First-principles data

At the hybrid DFT (HSE06) level, the (100) face of Cd₂MgSSe₂ (Imm2, no. 44) (film thickness 12.6 Å) shows a theoretical smallest direct gap of 2.669 eV. At the DFT-PBEsol level, La₄GeSb (P2₁/m, no. 11) (remark: doubtful: it relaxed to a cell whose proportions differ from the given one's by over 8%) shows a formation energy of -0.7 eV/atom. At the hybrid DFT (HSE06) level, AgAt (F4̄3m, no. 216) shows a theoretical widest gap near the Fermi level of 1.534 eV and a theoretical gap between filled and empty levels of 1.534 eV. According to DFT (r2SCAN), the neutral V_Si defect (site 1 of 5) in MoSi₅C₆ (P3m1, no. 156) (cell size N_atoms = 48) has a density of states within about 0.4 eV of the Fermi level of 0.193 states/eV per atom. At the DFT (r2SCAN) level, the N_O defect (site 1 of 3) in Co₃Ca₂O₈ (C2/m, no. 12) (substituted fraction x = 1/16) shows a lattice constant a of 10.87 Å, a lattice constant b of 5.704 Å, a lattice constant c of 4.910 Å, a mean distance from the doped site to its 3 nearest neighbours of 1.864 Å and a change in volume per atom of 0.237 %. According to DFT (r2SCAN), a neutral Ti vacancy (site 3 of 4) in Ti4GeSb7 (Pm) (24-atom cell, from the pure elements) has a formation energy of 2.1 eV. According to DFT-PBEsol, BaFeO3 (Pm-3m) has a lattice constant a of 3.886 Å. In the lab, it shows a = 3.97 Å (cubic perovskite, powder). At the DFT (r2SCAN) level, the Pb_Ga defect (site 1 of 3) in Al₂Ga₃In₃Sb₈ (Cm, no. 8) (substituted fraction x = 1/9) shows a lattice constant a of 7.776 Å, a lattice constant b of 4.489 Å, a lattice constant c of 29.33 Å, a mean distance from the doped site to its 4 nearest neighbours of 2.946 Å and a change in volume per atom of 1.768 %. At the DFT (LDA) level, the Fe_Si defect in CsCl-type RuSi (substituted fraction x = 1/16) (remark: doubtful: it includes the strain energy of another functional's geometry) shows a substitution energy of 1.6 eV. According to rVV10, a two-dimensional (2D) nanosheet of Ta₂PtSe₆ (C2/m, no. 12) (2-layer) has a density of states within about 0.2 eV of the Fermi level of 0.161 states/eV per atom. According to PET-OMAD-S (machine-learned potential), In₆NP₄As (R3, no. 146) has an elastic constant C44 of 25.13 GPa, a Poisson's ratio (Hill average) of 0.306, a Vickers hardness (empirical estimate) of 4.561 GPa, a longitudinal speed of sound in a polycrystal of 4.540 km/s, a transverse speed of sound in a polycrystal of 2.401 km/s and an elastic Debye temperature of 277.7 K. At the r²SCAN+rVV10 level, YbNi2Ge2 (I4/mmm) (remark: doubtful: the average over energy may be far from the value at the Fermi level itself, and can even change the other way) shows a density of states within about 0.4 eV of the Fermi level of 2.564 states/eV per atom. At the hybrid DFT (HSE06) level, a neutral N interstitial in IrRh2Al8 (P1) (33-atom cell) shows a density of states within about 0.4 eV of the Fermi level of 0.227 states/eV per atom. According to DFT-PBEsol, Pb₂HgBeS₄ (P4̄2m, no. 111) has a formation energy of -0.4 eV/atom. According to MACE-MPA-0 (machine-learned potential), the neutral V_Ir defect (12-fold site) in C14 Ir₂Mg (in the iridium-rich limit, using a cell of 36 atoms) has a formation energy of 1.2 eV. According to vdW-DF2, the neutral Hᵢ defect in Ga₃In₅Te₈ (I4/mmm, no. 139) (pure-element reservoirs, 32-atom supercell) (remark: doubtful: it includes the strain energy of another functional's geometry) has a formation energy of 1.0 eV. According to PET-MAD-S 1.6 (machine-learned potential), the As_Te defect in 1T-HfTe₂ (substituted fraction x = 1/18) (remark: doubtful: it includes the strain energy of another functional's geometry) has a substitution energy of 0.9 eV. At the hybrid DFT (HSE06) level, the neutral Cu_Sb defect in CuEuSb (P6₃/mmc, no. 194) (cell size N_atoms = 24) shows a spin polarisation near the Fermi level of 49.07 %, a net spin moment of the cell of 56.73 μB and a largest spin moment on one atom of 6.974 μB. At the DFT-PBEsol level, Zr₃Hf₄C₂N₅ (I4mm, no. 107) shows a density of states within about 0.4 eV of the Fermi level of 0.267 states/eV per atom. According to DFT-PBEsol, the Hf_Sc defect in InCuSc (P6₃/mmc, no. 194) (substituted fraction x = 1/12) has a substitution energy of 0.5 eV. According to DFT (r2SCAN), the (112̄0) face of Zn₂Co₃Nb₂ (R3̄m, no. 166) (film thickness 10.5 Å) has a density of states within about 0.2 eV of the Fermi level of 0.556 states/eV per atom, a spin polarisation near the Fermi level of -1.77 % and a largest spin moment on one atom of 1.536 μB. According to hybrid DFT (HSE06), a two-dimensional (2D) nanosheet of Pt₂SSe₃ (remark: doubtful) has an ionization energy of 6.4 eV. According to rigid-ion Morse (force field), SnSrBaO₄ (Cmcm, no. 63) has a shear modulus (Hill average) of 52.14 GPa, a Young's modulus (Hill average) of 134.1 GPa, a highest zone-centre vibration of the computed cell of 835.3 cm⁻¹, an energy of mixing from Ba2SnO4 and Sr2SnO4 in the I4/mmm structure of 8.948 meV/atom, a Poisson's ratio (Hill average) of 0.286 and a longitudinal speed of sound in a polycrystal of 5.317 km/s. At the DFT-PBEsol level, the neutral V_Cu defect in CuBaAs (P2₁3, no. 198) (cell size N_atoms = 24) shows a theoretical widest gap near the Fermi level of 0.725 eV and a theoretical gap between filled and empty levels of 0.000 eV. At the HSE12 level, the neutral Tlᵢ defect in SnTlAgF₆ (P312, no. 149) (cell size N_atoms = 27) (remark: doubtful: a hybrid seldom loses a moment, so this one has probably kept a false state from its start) shows a theoretical widest gap near the Fermi level of 4.062 eV, a theoretical gap between filled and empty levels of 0.000 eV, a net spin moment of the cell of 0.000 μB and a largest spin moment on one atom of 0.000 μB. At the HSEsol level, the (112̄0) face of Hg₂Cd₂STe₃ (R3m, no. 160) (film thickness 9.0 Å) (remark: doubtful: it includes the strain energy of another functional's geometry) shows a surface energy of 0.2 J/m2. At the hybrid DFT (HSE06) level, the In_Ga defect (12-fold site) in Ga₁₂PtY₄ (Im3̄m, no. 229) (substituted fraction x = 1/24) shows a density of states within about 0.4 eV of the Fermi level of 0.197 states/eV per atom. At the DFT (LDA) level, As substituting for Si (site 2 of 5) in Ge6Si5C (Pm) (1 in 10) (remark: doubtful: it includes the strain energy of another functional's geometry) shows a substitution energy of 0.2 eV. At the hybrid DFT (HSE06) level, the Bi_Pb defect in Hg₃PbTe₄ (P4̄3m, no. 215) (substituted fraction x = 1/4) (remark: doubtful) shows a theoretical widest gap near the Fermi level of 0.416 eV and a theoretical gap between filled and empty levels of 0.000 eV. According to DFT-PBEsol, a thin (010)-oriented layer of Pt₂Ti (approximately 8 Å thick, with Ni on the outermost Pt sites) has a net magnetic moment of 0.1 μB/atom. At the hybrid DFT (HSE06) level, a neutral Ni vacancy in Pt3NiAl4 (P4/mmm) (32-atom cell, from the pure elements) (remark: doubtful: it includes the strain energy of another functional's geometry) shows a formation energy of 1.1 eV. At the SevenNet-l3i5 (machine-learned potential) level, the (110) face of ZnMgSi₂O₆ (C2/c, no. 15) (film thickness 12.9 Å) shows a surface energy of 0.8 J/m2.